Compound, Space group, Case, Method, Remark, Result, experimental value
Sr2MgSe3, P-3m1, on the lattice of Sr2MgS3, HSE06+BSE, -, refractive index at λ = 589 nm from the Bethe–Salpeter equation 2.660, -
Bi3AsS3Te3, Pm, -, r2SCAN+rVV10, -, average distance from the As site to its 6 nearest neighbors 2.773 Å, -
Cu2Mo2O7, P-1, -, GGA-PBEsol, doubtful, mean clamped-ion dielectric constant 11.97; mean long-wavelength refractive index 3.461, -
Ru3Rh4Co, Amm2, -, LDA, -, net magnetic moment μ 0.00 μB/atom, -
Y3AlO6, R3, at 6 GPa, GGA-PBEsol, without LO-TO splitting, highest-frequency Γ mode without LO–TO splitting 681 cm^-1, -
CrRh2Te4, C2/m, -, PBEsol+SOC, -, electronic density of states near the Fermi level (within about 0.2 eV) 0.670 states/eV per atom; highest spin moment of any atom 2.824 Bohr magnetons; maximum magnitude of the site-projected orbital moment 0.032 Bohr magnetons, -
Ti5Al, Cmmm, +0.8% biaxial strain in the (001) plane, PET-MAD-S 1.6 (machine-learned potential), -, V/N 17.0 Å³/atom, -
SrZnOTe, P63mc, -, HSE06, -, calculated bandgap energy 2.97 eV, -
Al3GaPAs3, Cm, -, PET-OMAD-S (machine-learned potential), -, formation energy per atom -0.43 eV per atom, -
V3MnGa2C2, P-6m2, -, GGA-PBEsol, -, formation energy per atom -0.46 eV per atom, -
GdSbO4, P2/c, -, r²SCAN, doubtful: it includes the strain energy of another functional's geometry, formation energy per atom -2.61 eV per atom, -
WPt2Ni2, C2/m, -, r²SCAN, -, V/N 13.4 Å³/atom, -
CrFePt6, P4/mmm, -1.6% biaxial strain in the (110) plane, MACE-MPA-0 (machine-learned potential), -, energy relative to the unstrained structure 8.378 meV atom⁻¹; half-trace of the in-plane stress tensor (compression negative) -5.806 GPa, -
Ti3Ga3Al2, Pmmm, -, mBEEF, -, formation energy per atom -0.49 eV per atom, -
C13H11Br2N2Sb, Cm, +1.6% biaxial strain in the (001) plane, BEEF-vdW, -, calculated bandgap energy 2.00 eV, -
SnBrI, Pnma, -, rVV10, -, directionally averaged hole effective mass (harmonic mean) 0.551 m0; Hill shear modulus 8.46 GPa; modulus of elasticity (Hill average) 21.82 GPa; Poisson's ratio νH in the Hill approximation 0.290, -
CIn4Cl6O, R3m, at 1 GPa, r2SCAN+D3(BJ)-ATM, -, V/N 26.7 Å³/atom, -
TiMo3Se2Te6, P3m1, -0.5% biaxial strain in the (0001) plane, rev-vdW-DF2, -, V/N 24.3 Å³/atom, -
CH4N2Se, P21212, at 3 GPa, LDA, -, directionally averaged hole effective mass (harmonic mean) 0.913 m0, -
α-Bi2SeO5, -, +4.5% biaxial strain in the (010) plane, PET-OMat-S+D3(BJ) (machine-learned potential), -, V/N 17.0 Å³/atom, "unstrained Bi2SeO5 (Aem2): volume = 15.91 Å³/atom (293 K, diffraction)"
C3H6O, P21/c, -, rVV10, -, average electron effective mass 3.32 m0, -
cubic LaMnO3, -, -, rev-vdW-DF2, -, net magnetic moment μ 0.69 μB/atom, -
GaVO4, Cmcm, -1.5% uniaxial strain along [100], PET-OMat-S+D3(BJ) (machine-learned potential), -, V/N 11.8 Å³/atom, -
Ge2ZnO2Cl2, C2/m, -, r2SCAN+rVV10, doubtful: two programs disagree under rev-vdW-DF2, unit-cell edge length a 11.74 Å, -
FeGa3, P42/mnm, +4.5% shear strain between [100] and [001], N12, -, calculated bandgap energy 0.35 eV, -
Zn2MgSi2O7, P-421m, -, SevenNet-0 (machine-learned potential), -, formation energy per atom -2.18 eV per atom, -
ScAgSe2, P212121, -, HSE06, -, V/N 22.4 Å³/atom, -
β-NiZn, Pm-3m, -, GGA-PBEsol, -, V/N 11.5 Å³/atom, volume = 12.30 Å³/atom (diffraction)
Mg3Zn2Se2Te3, Imm2, -, PET-OMat-S (machine-learned potential), -, compression modulus 41 GPa, -
C2H12Al2N2, P21/c, -, MVS, -, average electron effective mass 0.97 m0, -
PdPtBi2O8, P2/m, +1% biaxial strain in the (100) plane, HSE06, -, calculated bandgap energy 0.00 eV, -
CdHg3MgTe5, R3m, at 1.5 GPa, PBEsol+D3(BJ), -, V/N 32.8 Å³/atom, -